Within TPSS, HfSnO4 [R-3m] (remark: doubtful: it includes the strain energy of another functional's geometry) is found to have a formation energy of -2.53 eV per atom.

Within rev-vdW-DF2, RbInH2O2 [Amm2] is found to have a formation energy of -1.07 eV per atom.

Ga5SbP4As2 [Cm] was studied in r²SCAN (remark: doubtful: it includes the strain energy of another functional's geometry), where its formation energy equals -0.27 eV per atom.

Y2AlBN4 [Cm] was studied in MACE-MPA-0 (machine-learned potential), where its formation energy equals -1.06 eV per atom.

MoSSe [P6_3mc] was studied in LDA (remark: doubtful: it includes the strain energy of another functional's geometry), where its formation energy equals -0.90 eV per atom.

In the lab, InSe (R3m) shows a formation enthalpy of -118 kJ/mol (at 298 K). Within PBE+D3(BJ), gamma-InSe [R3m] is found to have a formation energy of -0.48 eV per atom.

KLiMnS2 [I-4m2] was studied in PET-OMat-S (machine-learned potential) (remark: not the ground state), where its formation energy equals -1.06 eV per atom.

Measurements on MgSe (phase not stated) find a formation enthalpy of -272.9 kJ/mol. Within r²SCAN, wurtzite magnesium selenide [P6_3mc] is found to have a formation energy of -1.47 eV per atom.